CaFeNiAs2 (100) in I-4m2, no. 119, 4.0 Å slab by PBEsol (remark: not the ground state; doubtful: this method may have relaxed the cell to another structure than the given one) => surface energy 1.1 J/m^2
KAuSe in Cmcm, no. 63 by HSE06 => cell length a 6.578 Å, b-axis length 8.136 Å, c lattice constant 7.076 Å, theoretical density 5.526 g/cm3, average nearest-neighbor distance ⟨dNN⟩ 2.734 Å, shortest nearest-neighbor distance 2.433 Å [measured: a = 6.494, b = 8.107, c = 6.672 Å (diffraction, on the paper's own axes)]
VTa2NbC4 in R-3m, no. 166, Mo substitutional on Nb (Mo(Nb)), 1/4 substitution by PBEsol => DOS near EF (about ±0.4 eV) 0.380 states/eV per atom
ScTiNi in P-62m by PBEsol+SOC => calculated energy band gap 0.0 eV
Pd6Cu2Ge (10-10) in P-62m, no. 189, 18.8 Å slab by PBEsol => surface energy 1.6 J/m^2
CoPd2 in C2/m by PBEsol => DOS near EF (about ±0.2 eV) 0.953 states/eV per atom, spin polarization ratio near the Fermi energy -71.04 %, Hill shear modulus 70.95 GPa, Hill Young's modulus EH 190.9 GPa, maximum local spin moment 2.030 μB, Poisson's ratio (Voigt–Reuss–Hill average) 0.345
WRu3Si2 in P4/mmm, no. 123 by LDA => bulk modulus B 313 GPa
CuTa2O6 in Imm2, no. 44 by SevenNet-l3i5+D3(BJ) (machine-learned potential) => frequency of the lowest Γ-point optical mode (negative values denote imaginary frequencies) 57.75 1/cm
IrCo7 (11-20) in R-3m, no. 166, 5.1 Å slab by SevenNet-0 (machine-learned potential) => surface energy 2.5 J/m^2
ordered In0.375Ga0.625Se in P3m1, no. 156, neutral Ga vacancy (V(Ga)) (site 3 of 5), 64-atom supercell, referenced to the pure elements by r2SCAN+D3(BJ) => E_form 2.5 eV
La2ZnN2 in I4/mmm, no. 139 by r²SCAN => DOS near EF (about ±0.4 eV) 0.328 states/eV per atom
Ga4AlAs4Sb in R3m, no. 160, Zn substitutional on Al (Zn(Al)), 1/4 substitution by vdW-DF2 (remark: doubtful: it includes the strain energy of another functional's geometry) => substitutional energy 1.0 eV
KScTi2O6 (001) in C2/c, no. 15, 11.7 Å slab by r²SCAN => calculated smallest direct gap 4.005 eV
MgSc4Ir2Cu in R-3m, neutral Cu-on-Mg antisite, 32-atom cell by r²SCAN => mean outward NN displacement Δr around the defect -0.035 Å, maximum host-atom displacement 0.085 Å
NaErCl4 in P2/c, no. 13 by HISS => maximum local spin moment 2.986 μB
Mg3V2O8 in Cmce, no. 64, Ga substitutional on Mg (Ga(Mg)) (site 2 of 2), 1/6 substitution by r²SCAN => substitutional energy 3.3 eV
MgY2Ni9 in R3m by HSE06 => net spin moment 0.3 μ_B/atom
ZrGaAl2 in P4/mmm by PBEsol => DOS near EF (about ±0.4 eV) 0.442 states/eV per atom
Y2ZrPd9 in P4/mmm, no. 123, In substitutional on Pd (In(Pd)) (site 4 of 4), 1/18 substitution by PBEsol => substitutional energy 0.4 eV
Mg4Pt2PdAg in R-3m, (11-20) surface, 4.5 Å film by HSE06 => WF 3.8 eV
BaH2Ni3V2O10 in R-3m, no. 166, Au substitutional on Ni (Au(Ni)), 1/6 substitution by PBEsol+DMFT (remark: not the ground state) => maximum dynamically screened moment of a d shell in the paramagnetic state 1.846 μB, maximum short-time (τ = 0) d-shell moment 1.892 μB
Pb3Zn2S5 (010) in C2/m, no. 12, 6.1 Å slab by PBEsol => ionization potential (IP) 5.0 eV
IrCo in P-3m1, no. 164 by PBEsol+DMFT => maximum dynamically screened moment of a d shell in the paramagnetic state 0.780 μB, maximum short-time (τ = 0) d-shell moment 1.637 μB, ratio of the quasiparticle effective mass to the band mass 1.985
LaY2Ni9 in R-3m, no. 166 by MACE-MPA-0 (machine-learned potential) => V/N 15 Å3/atom